DFT results

With DFT-HSE06, we obtain for SnSi2Ge2C (space group Pm) ((1,1) superlattice) a calculated E_g of 0.00 eV.
Calculations on CaCoAuSiGe (space group Imm2) ((3,3) superlattice) with DFT-PBEsol yield a calculated E_g of 0.00 eV.
With DFT-HSE06, we obtain for ZrTiNb4Cd2 (space group Pmmm) ((2,2) superlattice) a calculated E_g of 0.00 eV.
Calculations on HgRu2P (space group Cmcm) with PBEsol+DMFT yield a calculated E_g of 0.00 eV.
Calculations on Ca2Pd2Al2SiGe (space group Pm) ((1,1) superlattice) with vdW-DF3-opt1 yield a calculated E_g of 0.00 eV.
Calculations on Au4TiCu (space group Amm2) (1 + 1 superlattice) with DFT-PBEsol yield a calculated E_g of 0.00 eV.
With DFT-PBEsol, we obtain for Ta2NiIrP2 (space group Pmn2_1) ((2,2) superlattice) a calculated E_g of 0.00 eV.
Calculations on BaAu3Ga (space group I4mm) with DFT (LDA) yield a calculated E_g of 0.00 eV.
Calculations on BaSrCa2Ag2 (space group C2/m) ((2,2) superlattice) with optPBE-vdW yield a calculated E_g of 0.00 eV.
Calculations on a sheet of Ga2TeSe (two layers, turned 180°, Se over Ga) with HSEsol yield a calculated E_g of 1.69 eV.
With HSE06+D3(BJ), we obtain for a sheet of InSb2Te4 a calculated E_g of 0.00 eV.
Calculations on cubic SrTiO3 (space group Pm-3m) with DD-r2SCANH yield a calculated E_g of 3.59 eV. Experimentally, SrTiO3 (Pm-3m) has a band gap of 3.25 eV (perovskite, ellipsometry).
Calculations on Rh3Pt (space group I4/mmm) with DFT-HSE06 yield a calculated E_g of 0.00 eV.
With DFT-HSE06, we obtain for ScInNb2O8 (space group P2_1) ((2,2) superlattice) a calculated E_g of 4.00 eV.
With HSE06+D3, we obtain for a sheet of Sb2S2Te a calculated E_g of 1.53 eV.
Calculations on TiSnS4 (space group Imma) (1 + 1 superlattice) with DFT-HSE06 yield a calculated E_g of 0.78 eV.